Computed values

A zinc dopant on an indium site (3-fold site) in GaInO3 (R3) (25% Zn) was studied in LDA, where its net spin magnetization integrated over the cell equals 1 μ_B and its maximum local spin moment equals 0.157 μ_B. RbAlO2 (Pna2_1) was studied in PBE+D3(BJ), where its E_form equals -2.6 eV atom⁻¹. the Pb2CGe (11-20) surface (R3m) (4.0 Å film) was studied in PBEsol, where its electron affinity equals 4.0 eV. the GeTi2O6 (001) surface (C2) (5.9 Å film) was studied in PBEsol, where its average nearest-neighbor distance equals 1.701 Å, its film thickness (nucleus to nucleus) equals 5.471 Å and its minimum interatomic distance equals 1.639 Å. Ga5Sb4As (I-4) was studied in PET-OMat-S+D3(BJ) (machine-learned potential), where its incompressibility equals 53 GPa. Within PW91, α-LiAlO2 (remark: doubtful: it includes the strain energy of another functional's geometry) is found to have an E_form of -2.8 eV atom⁻¹. Measurements on LiAlO2 (phase not stated) find a formation enthalpy of -1188.7 kJ/mol (298 K). O3I (P-1) was studied in PBE+D3(BJ), where its a-axis length equals 5.105 Å, its b-axis length equals 6.796 Å, its lattice parameter c equals 6.846 Å, its mass density equals 5.182 g/cc, its average nearest-neighbor distance equals 1.868 Å and its mean interlayer distance equals 4.871 Å. Experiment gives it a = 5.006, b = 6.741, c = 6.795 Å (on the paper's own axes). Within PBE, Ga2NAs (P3m1) is found to have an electronic density of states near the Fermi level (within about 0.4 eV) of 0.144 states/eV per atom. Cd2SSe (P3m1) was studied in PBEsol, where its volume per atom equals 26 Å³/atom. AlBAsSb (R3m) was studied in LDA, where its electronic density of states near the Fermi level (within about 0.2 eV) equals 0.195 states/eV per atom and its Fermi-surface average of v_F equals 3.976 10⁵ m/s. Within PBE, Ge3Sn3P5N3 (P-6) is found to have a computed bandgap energy of 0.0 eV. Within MACE-MPA-0 (machine-learned potential), YSc2In2N5 (Imm2) is found to have a VRH shear modulus G of 104.1 GPa, a polycrystalline Young's modulus (Hill) of 257.2 GPa, a highest zone-center phonon frequency of the computed cell of 557.9 cm^-1, an E_mix (ref. Sc3In2N5 and Y3In2N5, both Immm) of 13.82 meV atom⁻¹, a Poisson's ratio (Voigt–Reuss–Hill average) of 0.235 and an isotropic aggregate V_P of 6.953 km/s.